Simulation summary

With DFT (r2SCAN), we obtain for Sr8Al12SbO24I(110) (space group P-43m) a γ_surf of 1.12 J/m2.
Calculations on Ge3SeS2 (space group Pnma) with r2SCAN+rVV10 yield an enthalpy of formation of -0.26 eV atom⁻¹.
With DFT (r2SCAN), we obtain for Ac2MgSiN4 (space group P2_1/m) a shear modulus of 63 GPa and a Young's modulus (Y) of 160 GPa.
With r2SCAN+U+rVV10, we obtain for Cu4URuV6O24 (space group P2_1/c) a mass per unit volume of 5.46 g/cc.
Calculations on HgMnTe3O12 (space group P2/c) with r2SCAN+U yield an enthalpy of formation of -1.12 eV atom⁻¹.
With r2SCAN+rVV10, we obtain for CsTaMoSe2S2 (space group Pmm2) (no spin) a mean atomic volume of 24.6 Å3/atom.
Calculations on a hydrogen interstitial in Sc3O4F (space group Cmc2_1) with r2SCAN, against HSE06's band edges yield a donor ionization energy ΔED from the conduction band edge of 2.38 eV, an acceptor CTL w.r.t. VBM of 4.16 eV, a depth ΔE of the deepest defect level from the closer of Ec and Ev of 2.38 eV and an E_f(H_i⁺) at the VBM referenced to H2(g) of -2.52 eV.
With the study of doping limits (r2SCAN+rVV10, against HSE06's band edges), we obtain for In3GaSeS5 (space group P3m1) an n-type pinning energy below the CBM of -0.66 eV.
Calculations on ZnSBr2 (space group P2) with DFT (r2SCAN) yield an enthalpy of formation of -0.77 eV atom⁻¹.
With r2SCAN+rVV10, we obtain for TlPa3O8 (space group R-3m) a mass per unit volume of 9.58 g/cc, a formation energy ΔEcp relative to the most competing phases of -6 meV atom⁻¹ and an atomisation energy per atom of 7.32 eV atom⁻¹.
Calculations on InVTe2O8 (space group P21/c) with hybrid DFT (HSE06) yield a computed Eg^dir of 4.10 eV.
Calculations on Zn2Ge3O8 (space group C2/c) with DFT (r2SCAN) yield a shear modulus of 45 GPa and a Young's modulus (Y) of 121 GPa.
With DFT (r2SCAN), we obtain for Co2IrPd6Pt (space group P4/nmm) a mean atomic volume of 14.2 Å3/atom.
Calculations on gadolinium scandate (GdScO3) (space group Pnma) with DFT (r2SCAN) yield a shear modulus of 89 GPa and a Young's modulus (Y) of 228 GPa.
Calculations on Ti5TaAlSnO (space group Pmn2_1) with DFT (r2SCAN) (remark: the magnetic order is undecided) yield a magnetic moment of 0.08 μB/atom.
Calculations on Zr6B4AsN3 (space group P6_3/mmc) (no spin) with DFT (r2SCAN) yield a computed band gap of 0.00 eV.
Calculations on Rb2LiGdH6(110) (space group Fm-3m) with DFT (r2SCAN) yield a γ_surf of 0.26 J/m2.
Calculations on wulfenite (lead(II) molybdate) (space group I4_1/a) with r2SCAN+U yield a mean atomic volume of 15.0 Å3/atom. In the lab, it shows a volume of 14.88 Å³/atom (diffraction).
With hybrid DFT (HSE06), we obtain for Sr3PbAl2Sb2O12 (space group Pn-3m) a computed band gap of 4.08 eV.
With DFT (r2SCAN), we obtain for SrNb2O3 (space group I4/mmm) a mass per unit volume of 6.10 g/cc, an atomisation energy per atom of 6.28 eV atom⁻¹ and a DOS at the Fermi level of 0.361 per eV per atom.
With hybrid DFT (HSE06), we obtain for Cu2ZnSiTe4 (space group Pc) a computed band gap of 1.50 eV. Measurements on Cu2ZnSiTe4 (tetragonal, I-42m) find a band gap of 1.47 eV.
Calculations on Th2Ir2Pt4Ga (space group C2/m) (no spin) with DFT (r2SCAN) yield an enthalpy of formation of -0.98 eV atom⁻¹.
With DFT (r2SCAN), we obtain for CaNi3ZnC (space group P6/mmm) a mass per unit volume of 6.46 g/cc, a formation energy ΔEcp relative to the most competing phases of -38 meV atom⁻¹, an atomisation energy per atom of 4.45 eV atom⁻¹ and a DOS at the Fermi level of 0.27 per eV per atom.
With DFT (r2SCAN), we obtain for the (01-18) surface of Ba4Ce2BiNbO12 (space group R-3) a γ_surf of 0.75 J/m2.
With HSEsol, we obtain for BaGaAlSe4 (space group I222) a mean atomic volume of 28.0 Å3/atom.
With DFT (r2SCAN), we obtain for MoC (space group Fmmm) (no spin) a mass per unit volume of 8.34 g/cc, an atomisation energy per atom of 6.52 eV atom⁻¹ and a DOS at the Fermi level of 0.454 per eV per atom. Measurements on MoC (hexagonal) find a density of 8.8 g/cm³ (theoretical density, approximate).
With DFT (r2SCAN), we obtain for Sc3Zr6Ga2Ge6Te (space group Pmmn) an enthalpy of formation of -0.91 eV atom⁻¹.
Calculations on Sr7Ag7CuHg(AsO4)8 (space group P1) with r2SCANh yield an enthalpy of formation of -1.70 eV atom⁻¹.
With the study of a defect in HSE06 (with r2SCAN's lattice and size correction), we obtain for the nitrogen vacancy in MgAlGeN3 (space group P2_1) a donor ionisation energy EC − ED calculated with HSE06 of 1.97 eV, a defect acceptor ionization energy EA − EV calculated with HSE06 of 3.12 eV and a HSE06 energy separation between the deepest defect level and the nearest band edge of 1.97 eV.
With DFT (r2SCAN), we obtain for MoSi2CN3 (space group Pnma) a mass per unit volume of 4.58 g/cc, a formation energy ΔEcp relative to the most competing phases of 314 meV atom⁻¹, an atomisation energy per atom of 5.92 eV atom⁻¹ and a DOS at the Fermi level of 0.28 per eV per atom.
Calculations on LiPaO3 (space group Cmcm) with DFT (r2SCAN) yield a bulk elastic modulus of 134 GPa.
Calculations on Li2MgTi3O8 (space group P6_3mc) with hybrid DFT (HSE06) yield a computed Eg^dir of 4.17 eV.